Calculated properties

We ran PBEsol on AlHf2VO8 [I-4] and found that its me* is 2.81 m_e.
We ran PBEsol on ε-Fe₃N (remark: doubtful) and found that its enthalpy of formation is -0.18 eV atom⁻¹.
We ran PBE on Na₂BiAsSnS₆ [P3, #143] and found that its theoretical band-gap energy is 0.92 eV.
When NbWSe3Te [P3m1] is calculated with PBE+D3(BJ), the volume is 21.5 Å^3/atom.
When SnZnO₂ [P4mm, #99] is calculated with LDA (remark: without LO-TO splitting), the maximum zone-center phonon frequency (no LO-TO splitting) is 552 cm⁻¹.
We ran PBE0 on CdMnS₂ [Cm, #8] and found that its maximum local spin moment is 4.448 μB.
When Ag₆FeO₄ [P6₃mc, #186] is calculated with r²SCAN, the maximum local spin moment is 3.850 μB.
When LaCuS₂ [P2₁/c, #14] (-2% axial strain in the [010] direction) is calculated with PBE, the me* is 0.51 m_e.
We ran PBEsol+SOC on Ta [Im3̄m, #229] and found that its density of states within about 0.2 eV of the Fermi energy is 1.411 states/eV per atom and its average Fermi velocity is 5.729 10⁵ m/s.
We ran PBEsol on HfO₂ [Pca2₁, #29] (+3% biaxial strain in (001), no Poisson relaxation) and found that its lowest optical-branch frequency at the BZ center (negative for an imaginary mode) is 95.90 cm⁻¹, its average ε∞ is 5.043 and its zero-frequency electronic refractive index (directional average) is 2.246. Experimentally, unstrained HfO2 (phase not stated) has an electronic permittivity of 4 (refractive index squared) and a refractive index of 1.95 (infrared).
When cubic ReO3 [Pm-3m] (+2% uniaxial strain along [001], other dimensions held) is calculated with r²SCAN (remark: without LO-TO splitting), the maximum zone-center phonon frequency (no LO-TO splitting) is 676 cm⁻¹.
We ran LDA on PdNiSi₂ [P2₁/m, #11] (at the lattice parameters of PdNiGe₂) and found that its density of states within about 0.2 eV of the Fermi energy is 0.365 states/eV per atom.
We ran HSE06@PBE on a sheet of In2Ga2Se3Te and found that its theoretical direct band gap is 1.836 eV.
We ran PBEsol on ScGaB₂N₄ [P4̄2m, #111] and found that its volume is 8.9 Å^3/atom.
When ZnSiO₃ [R32, #155] is calculated with GW (G0W0 from PBE), the theoretical band-gap energy is 5.51 eV.
When LiBrF [I4/mmm, #139] is calculated with B3LYP, the theoretical band-gap energy is 1.92 eV.
We ran MACE-MPA-0 (machine-learned potential) on NbTaSi [Ima2, #46] and found that its volume is 16.2 Å^3/atom.
We ran PBEsol on altaite (PbTe) and found that its volume is 33.4 Å^3/atom. Experiment gives it a volume of 33.90 Å³/atom (diffraction).
When rutile MgF2 [P42/mnm] (-4.5% uniaxial strain along [100]) is calculated with r²SCAN, the theoretical direct band gap is 8.114 eV. Experiment gives unstrained MgF2 (P42/mnm) a band gap of 12.4 eV (reflectance).
We ran PBE on NaCl-type CdTe and found that its C44 is 14.14 GPa, its Poisson's ratio from the Hill-averaged bulk and shear moduli is 0.328, its polycrystalline longitudinal sound velocity is 3.209 km s⁻¹, its transverse elastic wave velocity in the polycrystal is 1.623 km s⁻¹ and its θD from elastic constants is 176.7 K. Experimentally, CdTe (F-43m) has a Poisson's ratio of 0.4 and a Debye temperature of 160 K (calorimetric, limit T to 0 K). Experimentally, CdTe (zincblende, F-43m) has a longitudinal speed of sound of 3.4 km/s (300 K) and a transverse speed of sound of 1.7 km/s (300 K).
We ran LDA on a 2D form of Re₂SeS₃ and found that its average distance from each atom to its closest neighbor is 2.388 Å, its distance between the outermost atomic planes is 3.398 Å, its lattice constant a is 3.006 Å, its lattice parameter b is 5.655 Å and its average of the 6 shortest interatomic distances from the Re site is 2.418 Å.
When Ta2WGe6 [C222] (-4.5% uniaxial strain along [100]) is calculated with MACE-MPA-0 (machine-learned potential), the volume is 15.5 Å^3/atom.
We ran PBE on Cd₂SSe [P3m1, #156] and found that its theoretical density is 4.992 g/cm3, its average distance from each atom to its closest neighbor is 2.600 Å, its lattice constant a is 4.291 Å, its unit cell dimension c is 7.007 Å and its average of the 4 shortest interatomic distances from the Cd site is 2.629 Å.
When CoPdSi₄ [R3̄m, #166] (-3% axial strain in the [0001] direction) is calculated with r²SCAN (remark: doubtful: the average over energy may be far from the value at the Fermi level itself, and can even change the other way), the density of states within about 0.4 eV of the Fermi energy is 0.201 states/eV per atom.